DFT results

intermetallic Ti7Cr (I4/mmm, no. 139) by MACE-MPA-0 (machine-learned potential) -> volume 16.2 Å³ per atom
C14H8Se2 (Pbca) by HSE06+D3 -> volume 11.9 Å³ per atom [measured: volume = 11.95 Å³/atom (293 K, diffraction)]
intermetallic Mn2Ga2AlIn (Pmm2, no. 25), ordered, space group Pmm2, 0% unlike pairs by r²SCAN (remark: doubtful) -> volume 17.7 Å³ per atom
Pt2SSe5V (P3m1, no. 156) by r2SCAN+D3(BJ) -> volume 20.4 Å³ per atom
NiCuAl (Imma) by LDA -> volume 11.9 Å³ per atom
bismuth vanadium chloride BiVCl6 (R-3, no. 148), uniaxially strained by -1% along [0001] by r²SCAN -> volume 25.0 Å³ per atom
As3Lu6P2Sb (Cm, no. 8) by PBEsol -> volume 22.3 Å³ per atom
Hg2Pb2SSe3 (P3m1, no. 156) by r²SCAN -> volume 33.2 Å³ per atom
Br2I2Li2Zn (P1, no. 1), uniaxially strained by +1% along [010] by PBEsol -> volume 30.1 Å³ per atom
CsPo (Pbam, no. 55), +1% isotropic strain within the (001) plane by r²SCAN -> volume 49.2 Å³ per atom
Ca2H2O3 (P-3m1, no. 164) by LDA -> volume 11.0 Å³ per atom
CdAuF5 (P-1) by r²SCAN -> volume 16.1 Å³ per atom
intermetallic CoNi7 (Fm-3m, no. 225) by MEAM (force field) -> volume 11.0 Å³ per atom
chromium molybdenum vanadium nitride Cr2MoVN4 (P-6m2, no. 187), -0.75% isotropic strain within the (0001) plane by MACE-MPA-0 (machine-learned potential) -> volume 8.9 Å³ per atom
gold barium bismuth phosphide Au8Ba2Bi3P (Pm, no. 6) by PBEsol -> volume 24.0 Å³ per atom
zirconium tantalum tin selenide ZrTa2SnSe8 (P2/m, no. 10), uniaxially strained by +2% along [010] by r2SCAN+rVV10 (remark: doubtful: the cells may differ in a second way, such as a distortion that only some of them made, so their differences needn't come from the stated change) -> volume 25.1 Å³ per atom
GaScO3 (R3m) by MACE-MPA-0 (machine-learned potential) -> volume 12.0 Å³ per atom
rock-salt CaO, uniaxially strained by +2.4% along [110] by r²SCAN -> volume 14.0 Å³ per atom [measured: unstrained CaO (Fm-3m): volume = 13.92 Å³/atom (298 K, diffraction)]
SnTiBr6 (C2/m) by HSE06+D3 -> volume 32.1 Å³ per atom
intermetallic ScHf2Fe9 (R-3m, no. 166) by PBEsol -> volume 12.9 Å³ per atom
intermetallic MgPt4Zn3 (I4/mmm, no. 139) by PET-OMAD-S (machine-learned potential) -> volume 14.2 Å³ per atom
intermetallic Au2AgSn4 (R-3m, no. 166), under 3 GPa pressure by PET-MAD-S 1.6 (machine-learned potential) -> volume 23.2 Å³ per atom
lanthanum manganese aluminum oxide La2MnAlO6 (R-3, no. 148) by MACE-MPA-0 (machine-learned potential) -> volume 11.9 Å³ per atom
intermetallic ScTiPd6 (P4/mmm, no. 123), -1% isotropic strain within the (001) plane by PET-OMat-S (machine-learned potential) -> volume 15.4 Å³ per atom
Se2Si (P-3m1, no. 164) by PBEsol+D3(BJ) -> volume 19.7 Å³ per atom [measured: Se2Si (Ibam): volume = 28.28 Å³/atom (diffraction)]
C4S6 (P21/c, no. 14), -3% isotropic strain within the (010) plane by rVV10 -> volume 18.7 Å³ per atom [measured: unstrained C4S6 (P21/c): volume = 19.03 Å³/atom (293 K, diffraction)]
Ag2Al2STe3 (P1), P1 order with 50% unlike pairs by HSE06 -> volume 28.2 Å³ per atom
intermetallic Ti4NiAg (P4/mmm, no. 123), -1% isotropic strain within the (110) plane by PET-OMat-S (machine-learned potential) -> volume 15.9 Å³ per atom
TiTaMo5 (Fmm2) by r²SCAN -> volume 16.0 Å³ per atom
As2Ga3P (P-3m1, no. 164) by PBEsol -> volume 17.9 Å³ per atom
lanthanum cobalt lithium carbide La2CoLiC (P4/mmm, no. 123) by MACE-MPA-0 (machine-learned potential) -> volume 20.7 Å³ per atom
C14H12O8S4 (P-1, no. 2), uniaxially strained by +1.2% along [100] by rVV10 -> volume 11.0 Å³ per atom [measured: unstrained C14H12O8S4 (P-1): volume = 11.43 Å³/atom (100 K, diffraction)]